DFT results

hybrid DFT (HSE06) run on TiCoAl (I4mm) finished: mean atomic volume = 13 Å³/atom
DFT (PBEsol) run on Pt2Ni2CuRu3 (Fmmm), +1% (001) biaxial strain finished: mean atomic volume = 13 Å³/atom
PET-OMat-S (machine-learned potential) run on MoAu3 (P63/mmc) finished: mean atomic volume = 17 Å³/atom
hybrid DFT (HSE06) run on In3Al2P4Sb (R3m), +3% (0001) biaxial strain finished: mean atomic volume = 26 Å³/atom
BEEF-vdW run on Bi4As2Se3S (Cm) finished: mean atomic volume = 29 Å³/atom
r2SCAN+rVV10 run on LiAgAl2Te2Se2 (C2) finished: mean atomic volume = 26 Å³/atom
DFT (r2SCAN) run on HgZnSeTe (P3m1) finished: mean atomic volume = 29 Å³/atom
TM run on GaAl6BN8 (P-4m2) finished: mean atomic volume = 10 Å³/atom
r2SCAN+rVV10 run on Zn2P (Fm-3m) finished: mean atomic volume = 17 Å³/atom
PET-OMAD-S (machine-learned potential) run on Sr4AgAu3P2Sb2 (Imm2) finished: mean atomic volume = 25 Å³/atom
r2SCAN-L run on PtCd3 (Pmmm) finished: mean atomic volume = 19 Å³/atom
MACE-MPA-0 (machine-learned potential) run on PbZn3SSe3 (P3m1) finished: mean atomic volume = 26 Å³/atom
SCAN run on Ca2PtPd (P4/mmm) finished: mean atomic volume = 21 Å³/atom
DFT (r2SCAN) run on FeSi-type ruthenium monosilicide (P213), -2% (111) biaxial strain finished: mean atomic volume = 13 Å³/atom
DFT (LDA) run on Cd3Se2Te (I-4m2) finished: mean atomic volume = 29 Å³/atom
HISS+SOC run on KAuCl2 (P63/mmc) finished: mean atomic volume = 39 Å³/atom
DFT (PBEsol) run on CaCu2SiS4 (I-42m) finished: mean atomic volume = 19 Å³/atom
PET-OMAD-S (machine-learned potential) run on Sc3IrPt2 (C2/m) finished: mean atomic volume = 17 Å³/atom
DFT (PBEsol) run on Pd6FeCoAg4 (I4/mmm) (remark: not the ground state) finished: mean atomic volume = 15 Å³/atom
SG4 run on BaAu (P63/mmc) finished: mean atomic volume = 33 Å³/atom; vs measured: BaAu (Pnma): volume 32.83 Å³/atom (diffraction)
hybrid DFT (HSE06) run on ZnAg3 (Pm-3m) finished: mean atomic volume = 17 Å³/atom
r2SCAN-L run on D022 VNi3 (I4/mmm), +1.6% uniaxial strain along [001] finished: mean atomic volume = 11 Å³/atom; vs measured: unstrained VNi3 (I4/mmm): volume 11.31 Å³/atom (diffraction)
PET-OMat-S+D3(BJ) (machine-learned potential) run on ordered CaS0.5Se0.5 (P4/mmm), +0.75% (001) biaxial strain finished: mean atomic volume = 24 Å³/atom
DFT (PBEsol) run on Cu2HgSiSTe2Se (Cm) finished: mean atomic volume = 24 Å³/atom